| Compound | Space group | Case | experimental value | Theory | Remark | Result |
|---|---|---|---|---|---|---|
| Fe2CoPd | I4/mmm | - | - | EAM (force field) | - | bulk modulus B0 158 GPa |
| Li3YBi2 | P-3m1 | - | - | SevenNet-0 (machine-learned potential) | - | E_form -0.68 eV/atom |
| NiRu₂W | P4/mmm | - | - | DFT (r2SCAN) | - | V/N 13.4 Å³/atom |
| CF₃I | Cmce | pressurized to 1.5 GPa | - | DFT-LDA | - | electron band mass 5.28 mₑ |
| U₄Te₃O₄ | I4/mmm | - | - | DFT (r2SCAN) | - | total magnetic moment per atom 0.91 Bohr magnetons per atom |
| H₄MnBi₃NS₆ | R3 | - | - | DFT (r2SCAN) | - | maximum spin magnetic moment on a single atom 4.525 Bohr magnetons |
| lithium aluminum disulfide (LiAlS₂) | R3m | - | - | r2SCAN50 | - | computed smallest direct gap 6.447 eV; median of the energy distribution of optical transitions 10.65 eV |
| NbTaO₅ | Pm | +2.4% biaxial strain parallel to (001) | - | AM05 | - | computed band gap Eg 1.45 eV |
| O3-sodium ferrite | - | - | NaFeO2 (Pna21): volume 13.60 Å³/atom (diffraction) | DFT (r2SCAN) | not the ground state | V/N 10.5 Å³/atom |
| NbMnSr₂O₆ | Fm3̄m | I4/mmm symmetry prior to optimization | - | MACE-MPA-0 (machine-learned potential) | doubtful: the cell's symmetry or starting geometry may have kept it from a lower structure | V/N 13.1 Å³/atom |
| MnGaSn | I4/mmm | spins alternating (001) planes | - | DFT (PBEsol) | - | total magnetic moment per atom 0.00 Bohr magnetons per atom |
| Ni₂PdPt₂Fe₂ | C2/m | uniaxial strain ∥ [001]: +1% | - | DFT (PBEsol) | - | maximum first-shell Pd–neighbour separation r_max 2.680 Å; average strain perpendicular to the loading direction -0.359 % |